compound  symmetry  system  theory  remark  result  experimental value
AgPt2Sc  No. 123  -  PBEsol  without LO-TO splitting  top zone-centre optical mode 227 cm^-1  -
SnNb3S5Se3  No. 156  -  rev-vdW-DF2  -  volume per atom 21 Å3/atom  -
Ni3Co  No. 129  -  EAM (force field)  -  lowest ω_opt(Γ) (< 0 if imaginary) 83.26 cm^-1  -
Pd9FeMn2  No. 164  on the lattice of Mn2FeNi9  r2SCAN  -  mean nearest-neighbour (NN) spacing 2.495 Å; ⟨d⟩ from the Pd site to its 12 NNs 2.501 Å  -
anti-ThCr2Si2-type BiGd2O2  -  +4.5% shear strain between [100] and [001]  PBEsol+U  -  DOS near E_F (about ±0.2 eV) 0.125 states/eV per atom; spin polarization ratio near the Fermi energy -0.81 %; maximum atom-resolved spin moment 6.856 μB  -
ZrCdAl2  P4/mmm  -  r2SCAN  -  Debye temperature Θ_D from the average sound velocity 434.2 K  -
C12H14N4O6Hg  No. 2  on the lattice of C12H14N4O6Zn  r2SCAN+D3(BJ)  -  mean nearest-neighbour (NN) spacing 1.180 Å; ⟨d⟩ from the Hg site to its 6 NNs 2.402 Å  -
C2H12Ga2N2  P21/c  at 2 GPa  r2SCAN+rVV10  -  calculated minimum direct energy gap 5.024 eV  -
CuSrSi2  No. 63  -  r2SCAN  -  mass density 4.495 g/cm3; mean nearest-neighbour (NN) spacing 2.601 Å; lattice parameter along the a axis 4.328 Å; b 17.57 Å; c-axis lattice parameter 4.029 Å; ⟨d⟩ from the Cu site to its 5 NNs 2.455 Å  -
Pb4Pd3  No. 166  -  r2SCAN  -  mass density 11.54 g/cm3; mean nearest-neighbour (NN) spacing 2.809 Å; lattice parameter along the a axis 4.433 Å; c-axis lattice parameter 29.14 Å; mean first-shell distance at the Pb site 2.965 Å  -
CrV  No. 74  -  HSE06  -  calculated E_gap 0.0 eV  -
Ne  P63/mmc  -  r2SCAN+D3(BJ)  doubtful  mass density 2.106 g/cm3; mean nearest-neighbour (NN) spacing 2.821 Å; lattice parameter along the a axis 2.821 Å; c-axis lattice parameter 4.618 Å; ⟨d⟩ from the Ne site to its 12 NNs 2.823 Å  Ne (solid, Fm-3m): density 1.51 g/cm³ (solid)
Al4NiCo5Nb2  No. 139  -  rev-vdW-DF2  -  DOS near E_F (about ±0.4 eV) 0.585 states/eV per atom  -
GaBi2S4I  No. 12  on the lattice of Bi2InS4I  HLE17  -  calculated E_gap 1.5 eV  -
NiPtCo4  No. 187  -  HSEsol  -  volume per atom 12 Å3/atom  -
Cu3Ni4Co  No. 10  +2% biaxial strain in the (001) plane, other dimensions held  HSE06  -  DOS near E_F (about ±0.2 eV) 0.280 states/eV per atom; spin polarization ratio near the Fermi energy -19.59 %; maximum atom-resolved spin moment 2.252 μB  -
AlMnNb  No. 194  -  PBEsol  -  formation energy per atom -0.2 eV atom⁻¹  -
Fe7Pt2Pd5  P4/mmm  -  PET-OMat-S (machine-learned potential)  -  lowest ω_opt(Γ) (< 0 if imaginary) 33.99 cm^-1  -
Co2TaMg  No. 225  on the lattice of MgTaRu2  PBEsol  -  bulk elastic modulus 107 GPa  -
ZrIn2MgN4  No. 25  -  PET-OMAD-S (machine-learned potential)  -  formation energy per atom -0.6 eV atom⁻¹  -
GeSe2  No. 14  on the lattice of SiSe2  HSE06+D3  -  calculated minimum direct energy gap 2.602 eV  -
CdHf  No. 129  -  HSE06  doubtful: it includes the strain energy of another functional's geometry  formation energy per atom -0.1 eV atom⁻¹  -
CoSr2PO6  No. 225  -  r2SCAN  -  volume per atom 11 Å3/atom  -
Bi2GeO5  No. 36  -  PBEsol  -  volume per atom 14 Å3/atom  volume 14.46 Å³/atom (diffraction)